We ran r2SCAN on NiCd (Fd-3m) and found that its average volume per atom is 15.2 Å^3/atom. Experimentally, it has a volume of 15.41 Å³/atom (293 K, diffraction).

We ran r2SCAN on Sc3AlO6 (R-3) and found that its average volume per atom is 11.0 Å^3/atom.

When Nd₂O₃ (R-3c) is calculated with HSE06, the average volume per atom is 16.6 Å^3/atom. Measurements on Nd2O3 (P321) find a volume of 15.35 Å³/atom (diffraction).

When Ag₂MgSiSe₄ (Pc) is calculated with r2SCAN, the average volume per atom is 25.2 Å^3/atom.

We ran HSE06 on Bi₂TiO₅ (Cmc2₁) and found that its average volume per atom is 16.0 Å^3/atom.

When Li₃MnO₃ (P4₂/mnm) is calculated with r2SCAN, the average volume per atom is 9.8 Å^3/atom.

We ran r2SCAN on BeCdSn₂As₄ (I-4) and found that its average volume per atom is 25.1 Å^3/atom.

We ran r2SCAN on Ac4GeSe3 (I4/mmm) and found that its average volume per atom is 32.6 Å^3/atom.